Calculated properties

At the PET-OMat-S (machine-learned potential) level, ordered Cd₀.₅Zn₀.₅Se [P-4m2] shows a mean atomic volume of 26.6 A^3/atom.

According to DFT (LDA), Li₂CuP [P6₃/mmc] has a mean atomic volume of 12.5 A^3/atom. Experiment gives Li2CuP (P63/mmc) a volume of 13.67 Å³/atom (150 K, diffraction).

At the RPBE level, LiMg [P4/mmm] (superlattice period 1 + 1) shows a mean atomic volume of 20.8 A^3/atom.

At the DFT-PBEsol level, K₄ZnAsP [R3m] shows a mean atomic volume of 34.5 A^3/atom.

According to AM05, hcp hafnium [P6₃/mmc] (ε_biax = -2% in the (0001) plane) has a mean atomic volume of 21.0 A^3/atom. Experiment gives unstrained Hf (P63/mmc) a volume of 22.35 Å³/atom (diffraction).

According to DFT-PBEsol, lithium hydride [Fm-3m] has a mean atomic volume of 7.9 A^3/atom. In the lab, it shows a volume of 8.45 Å³/atom (diffraction).

According to DFT-PBEsol, cubic perovskite potassium magnesium trifluoride (ε_biax = +0.8% in the (001) plane) has a mean atomic volume of 12.9 A^3/atom. Measurements on unstrained KMgF3 (Pm-3m) find a volume of 12.67 Å³/atom (diffraction).

At the PET-OMAD-S (machine-learned potential) level, ScPbSe2 [P4/mmm] shows a mean atomic volume of 24.3 A^3/atom.

According to DFT-PBE, K4I3F [Pm-3m] has a mean atomic volume of 41.9 A^3/atom.

According to DFT (LDA), TiHfCN [P4/mmm] has a mean atomic volume of 10.5 A^3/atom.

At the DFT (LDA) level, Sc₂GaN₃ [I4/mmm] shows a mean atomic volume of 10.4 A^3/atom.

According to MACE-MPA-0 (machine-learned potential), TaNi2 [I4/mmm] has a mean atomic volume of 13.4 A^3/atom. When it is measured, the volume is 13.23 Å³/atom (diffraction).

According to SCAN, B1 strontium telluride has a mean atomic volume of 37.7 A^3/atom.

According to DFT-PBEsol, D022 NbAl3 [I4/mmm] (-2% uniaxial strain along [110]) has a mean atomic volume of 15.4 A^3/atom.

According to DFT-PBEsol, InCuS₂ [P3m1] has a mean atomic volume of 18.9 A^3/atom. When InCuS2 (I-42d) is measured, the volume is 21.22 Å³/atom (diffraction).

According to DFT-PBE, B2 W₀.₅Mo₀.₅ has a mean atomic volume of 15.9 A^3/atom.